Al2Sc [Fd-3m], lattice parameters set to YAl2 values by PET-OMat-S (machine-learned potential) (remark: without LO-TO splitting) → highest optical phonon frequency at Γ 383 1/cm
CaF2-type platinum dialuminide, (001) plane strained biaxially by -1% by PET-OMAD-S (machine-learned potential) → lowest Γ-point phonon frequency excluding acoustic modes (imaginary reported as negative) 241.5 1/cm
gallium(II) sulfide (GaS), isolated sheet, uniaxial strain εyy = +0.75%, y in-plane and ⊥ shortest lattice vector by DFT (PBEsol) → distance between the outermost atomic planes 4.606 Å, d_max from Ga to its first coordination shell 2.435 Å, in-plane strain perpendicular to the loading direction -0.180 %
Ge4NiRu [R-3m] by DFT (PBEsol) → ΔHf -0.17 eV/atom
B2CS [R3m], at 4.5 gigapascals by DFT (PBEsol) (remark: doubtful) → c 14.53 Å
CuInSe2 [C2/m] by PET-MAD-S 1.6 (machine-learned potential) (remark: doubtful) → modulus of rigidity (Hill average) 13.92 GPa, isotropic Young's modulus in the Voigt–Reuss–Hill (VRH) scheme 39.50 GPa, VRH Poisson's ratio 0.419, longitudinal acoustic velocity (polycrystalline average) 3.795 km/s, isotropic aggregate VS 1.418 km/s, θD from the mean sound velocity 176.0 K; vs experiment: CuInSe2 (I-42d): shear modulus = 21.81 GPa (polycrystal, 295 K, from pulse-echo speeds of sound), Poisson's ratio = 0.35 (polycrystal, 295 K, from pulse-echo speeds of sound), longitudinal speed of sound = 4.143 km/s (polycrystal, 295 K, ultrasonic pulse-echo); CuInSe2 (chalcopyrite, I-42d): Young's modulus = 68.8 GPa (ultrasound), Debye temperature = 218 K; CuInSe2 (diamond-like, I-42d): transverse speed of sound = 2.1 km/s (literature experiment)
Ti3Zn [Pm-3m] by DFT (PBEsol) → crystallographic density Dx 5.591 g/cm3, mean nearest-neighbor separation 2.800 Å, a 3.959 Å, avg. NN distance at the Ti site (12 neighbors) 2.800 Å
anatase-type tin dioxide by hybrid DFT (HSE06) → theoretical minimum direct energy gap 3.656 eV; vs experiment: SnO2 (P42/mnm): band gap = 3.6 eV (300 K, optical)